{"compound": "cubic Cu7Ti", "space_group": "Fm-3m, no. 225", "system": "in the TiIr7 lattice", "method": "r²SCAN+rVV10", "remark": "doubtful", "net magnetization [μ_B/atom]": 0.2}
{"compound": "cubic Pt3Co", "space_group": "Pm-3m, no. 221", "system": "+3% (001) biaxial strain", "method": "DFT (r2SCAN)", "net magnetization [μ_B/atom]": 0.8, "observed": "unstrained Co0.25Pt0.75 (Pm-3m): saturation moment per atom 0.61 μB"}